PBEsol run on InAlTe₃ (Cc) (remark: without LO-TO splitting) finished: top optical phonon = 341 cm⁻¹
r2SCAN run on Ca₆Si₂SO (C2/m) finished: volume = 24.3 Å³ per atom
HISS run on RuAl₃ (C2/c) finished: calculated band gap = 0.00 eV
r2SCAN+rVV10 run on Ba₂AgCuS₄ (P4/mmm) finished: density of states within about 0.2 eV of the Fermi level = 0.337 states/eV per atom
PBEsol run on SrIn2O4 (Ama2) (remark: doubtful) finished: mean electronic relative permittivity = 4.052, long-wavelength refractive index (mean over directions) = 2.013
r2SCAN run on In₄GaP₃As₂ (Imm2) finished: volume = 25.6 Å³ per atom
PBEsol run on La₄SnSe₂S (I4/mmm) finished: energy of formation = -1.75 eV per atom
PET-OMat-S (machine-learned potential) run on BaScSb (P4/nmm) finished: shear modulus (Hill average) = 14.62 GPa, Young's modulus (Hill average) = 36.98 GPa, elastic constant C11 = 55.90 GPa, elastic constant C12 = 27.70 GPa, elastic constant C13 = 16.12 GPa, elastic constant C33 = 26.82 GPa
PBEsol run on cubic SrF₂ (Fm-3m), relaxed from Pnma (remark: doubtful: a label or description may not fit the structure that was computed) finished: volume = 15.9 Å³ per atom [expt.: volume 15.54 Å³/atom (diffraction)]
HSE06 run on SrSnS₂ (R-3m), in the SrPbS₂ lattice finished: mean distance to the nearest neighbour = 2.999 Å, mean distance from the Sn site to its 6 nearest neighbours = 2.992 Å
rVV10 run on HfSn₂S₆ (P-3m1) finished: calculated smallest direct gap = 1.497 eV
r2SCAN run on Zr₂Ti₂PbAs (I4mm), in the Zr₂Ti₂PbSb lattice finished: density of states within about 0.2 eV of the Fermi level = 0.806 states/eV per atom
PBEsol run on HfTi2C (Cmmm), on the lattice of HfTi2O finished: mean distance to the nearest neighbour = 2.104 Å, mean distance from the C site to its 6 nearest neighbours = 2.123 Å
HSE06 run on Nb₃Bi (Pm-3n) finished: volume = 18.9 Å³ per atom
LAK run on Ag2CdSiS2Se2 (Fmm2) finished: hole mass (harmonic mean over directions) = 0.790 m_e
r2SCAN+D4 run on Ba₄TeSe₃ (R-3m) finished: static permittivity = 12.1